Calculated properties

[r²SCAN] digallium pentatelluride (I4/m), Co_Te (4-fold site), sublattice concentration 1/20: computed largest energy gap near the Fermi level = 0.807 eV, computed E_LUMO − E_HOMO = 0.807 eV; vs experiment: Ga2Te5 (I4/m): smallest direct gap = 1.36 eV (film, optical absorption corrected for scattering)
[r2SCAN+D3(BJ)-ATM] zircon-type lutetium vanadate (I41/amd), W_Lu, sublattice concentration 1/6: computed largest energy gap near the Fermi level = 2.376 eV, computed E_LUMO − E_HOMO = 0.350 eV; vs experiment: undoped LuVO4 (I41/amd): band gap = 3.76 eV (optical absorption)
[SCAN] Cd3SSe2 (P31m), N_Se (site 2 of 2), with 8.33% nitrogen: computed largest energy gap near the Fermi level = 0.975 eV, computed E_LUMO − E_HOMO = 0.000 eV
[HSE06] Ba2ThCu2S5 (C2/m), Zn_Cu, sublattice concentration 1/6: computed largest energy gap near the Fermi level = 1.602 eV, computed E_LUMO − E_HOMO = 0.000 eV; vs experiment: undoped Ba2ThCu2S5 (C2/m): band gap = 1.86 eV (single crystal, single-crystal optical measurement)
[r²SCAN] Y3Sc2In2N7 (Imm2), Pb_In (site 2 of 2), sublattice concentration 1/4: computed largest energy gap near the Fermi level = 1.058 eV, computed E_LUMO − E_HOMO = 0.000 eV
[HSE06] mullite-type Bi2Al4O9, As_O (site 3 of 4), sublattice concentration 1/18: computed largest energy gap near the Fermi level = 1.452 eV, computed E_LUMO − E_HOMO = 1.452 eV, net spin magnetization integrated over the cell = 1 μ_B, largest on-site spin moment = 0.428 μ_B
[DD-r2SCANH] LiTaIrAl (F-43m): computed largest energy gap near the Fermi level = 0.916 eV, computed E_LUMO − E_HOMO = 0.916 eV
[GGA-PBEsol] pyrite-type GeN2, As_N, with 12.5% arsenic: computed largest energy gap near the Fermi level = 0.500 eV, computed E_LUMO − E_HOMO = 0.500 eV
[r2SCAN+rVV10] CaMnGe2O7 (C2), F_O (site 2 of 4), sublattice concentration 1/21: computed largest energy gap near the Fermi level = 1.108 eV, computed E_LUMO − E_HOMO = 1.108 eV
[HSE06] Pb8S3SeTe4 (R-3m), Ga_Pb (next to 2 S, 1 Se and 3 Te), sublattice concentration 1/16: computed largest energy gap near the Fermi level = 0.617 eV, computed E_LUMO − E_HOMO = 0.000 eV
[SCAN+rVV10] Al2BP2As (P3m1): computed largest energy gap near the Fermi level = 0.905 eV, computed E_LUMO − E_HOMO = 0.905 eV
[PBE0] MgTiNb2O8 (C2), Ta_Nb (8-fold site), sublattice concentration 1/4: computed largest energy gap near the Fermi level = 5.094 eV, computed E_LUMO − E_HOMO = 5.094 eV
[r2SCAN+rVV10] YSc3Al2N6 (Cm), O substituting for N (next to 1 Al and 5 Sc), 4.17% O: computed largest energy gap near the Fermi level = 0.971 eV, computed E_LUMO − E_HOMO = 0.000 eV
[HSE06] CdHg2ZnTe4 (P-42m), neutral Zn-on-Hg antisite, 32-atom cell: computed largest energy gap near the Fermi level = 0.931 eV, computed E_LUMO − E_HOMO = 0.931 eV
[HSE06] ordered CdS0.625Te0.375 (Cm), P_S (site 5 of 5), sublattice concentration 1/10: computed largest energy gap near the Fermi level = 1.077 eV, computed E_LUMO − E_HOMO = 0.000 eV
[r²SCAN] MgZn7Se2Te6 (Cm), In_Zn (site 6 of 7), sublattice concentration 1/14: computed largest energy gap near the Fermi level = 1.233 eV, computed E_LUMO − E_HOMO = 0.000 eV
[GGA-PBEsol] Sr7H12Cl2 (P-6), Na_Sr (3-fold site), sublattice concentration 1/14: computed largest energy gap near the Fermi level = 3.694 eV, computed E_LUMO − E_HOMO = 0.000 eV
[r²SCAN] MgAg2SnSe4 (I-42m), As_Se, with 5% arsenic: computed largest energy gap near the Fermi level = 0.366 eV, computed E_LUMO − E_HOMO = 0.366 eV
[HSE06] BeHg6Te7 (R3): computed largest energy gap near the Fermi level = 0.419 eV, computed E_LUMO − E_HOMO = 0.419 eV
[TASK] Sr2TeBr2 (P-3m1), neutral V_Br, cell size N_atoms = 30: computed largest energy gap near the Fermi level = 2.597 eV, computed E_LUMO − E_HOMO = 1.698 eV
[HSE06] NaPS3 (P21/m), Se_S (site 1 of 5), sublattice concentration 1/24: computed largest energy gap near the Fermi level = 3.136 eV, computed E_LUMO − E_HOMO = 3.136 eV
[r2SCAN+D3(BJ)] IrS2O8 (C2/m), N_O (site 1 of 3), sublattice concentration 1/24: computed largest energy gap near the Fermi level = 1.423 eV, computed E_LUMO − E_HOMO = 0.122 eV
[CAM-B3LYP] Sc3In3TiSe8 (R-3m) (remark: doubtful): computed largest energy gap near the Fermi level = 2.636 eV, computed E_LUMO − E_HOMO = 2.636 eV
[LDA] CsF2 (I4/mmm): computed largest energy gap near the Fermi level = 1.767 eV, computed E_LUMO − E_HOMO = 1.767 eV
[HLE16] Cu2ZnSnS4 (I-4), Ta substituting for Zn, 1 in 5: computed largest energy gap near the Fermi level = 0.492 eV, computed E_LUMO − E_HOMO = 0.000 eV
[MS-B86bl] Hf2PtNiSi2 (R3m), Ag_Pt, sublattice concentration 1/4: computed largest energy gap near the Fermi level = 0.699 eV, computed E_LUMO − E_HOMO = 0.000 eV
[RS-DDH] AgBGeO4 (I-4), neutral B vacancy, 28-atom cell (remark: doubtful: the moment doesn't fit the electron count, so bands are partly filled on this k-mesh): computed largest energy gap near the Fermi level = 1.849 eV, computed E_LUMO − E_HOMO = 0.000 eV, net spin magnetization integrated over the cell = 1.25 μ_B, largest on-site spin moment = 0.160 μ_B
[DD-PBE0] 2H-gallium monophosphide: computed largest energy gap near the Fermi level = 1.935 eV, computed E_LUMO − E_HOMO = 1.935 eV; vs experiment: GaP (P63mc): band gap = 2.19 eV (nanostructure, film, 10 K, photoluminescence excitation)
[GGA-PBEsol] nickelous oxide (R-3m), Ca_Ni, sublattice concentration 1/14: computed largest energy gap near the Fermi level = 0.587 eV, computed E_LUMO − E_HOMO = 0.587 eV; vs experiment: undoped NiO (R-3m): band gap = 4.0 eV (powder, O K-edge x-ray emission and absorption)
[HSE06] Pd2Se3, 2D slab: computed largest energy gap near the Fermi level = 1.387 eV, computed E_LUMO − E_HOMO = 1.387 eV
[HSE06] MgHgZnS3 (C2), Sb_Hg, sublattice concentration 1/5 (remark: doubtful): computed largest energy gap near the Fermi level = 0.943 eV
[r²SCAN] In3Ga2AlN6 (R3), O_N (site 1 of 4), with 8.33% oxygen: computed largest energy gap near the Fermi level = 0.517 eV, computed E_LUMO − E_HOMO = 0.000 eV